DFT results

[r²SCAN+rVV10] ScCl3 (space group R-3): mean atomic volume = 25.6 Å³ per atom; vs measured: volume = 26.11 Å³/atom (293 K, diffraction)
[DFT-r2SCAN] Li4HgNiO4 (space group R-3m): mean atomic volume = 11.8 Å³ per atom
[r²SCANh] manganese monochloride (MnCl) (space group R-3m): mean atomic volume = 22.2 Å³ per atom
[DFT-r2SCAN] Ca2IrSi2 (space group Immm): mean atomic volume = 19.7 Å³ per atom
[DFT-HSE06] alpha-manganese dioxide: mean atomic volume = 11.1 Å³ per atom; vs measured: volume = 11.43 Å³/atom (diffraction)
[DFT-r2SCAN] Ti2Co3Si2 (space group R3m): mean atomic volume = 12.5 Å³ per atom
[DFT-PBE] LaFe3Si (space group P4/nmm): mean atomic volume = 17.0 Å³ per atom
[DFT-r2SCAN] Mg5Tl (space group R32): mean atomic volume = 22.7 Å³ per atom
[DFT-r2SCAN] Sr2CaNpN4 (space group Fmm2): mean atomic volume = 16.4 Å³ per atom
[DFT-r2SCAN] Rb10Cd3O8 (space group Cm): mean atomic volume = 22.2 Å³ per atom
[DFT-r2SCAN] Ir3HgB2 (space group P6/mmm): mean atomic volume = 13.2 Å³ per atom
[DFT-r2SCAN] Be3GaAsTe3 (space group R3m): mean atomic volume = 22.7 Å³ per atom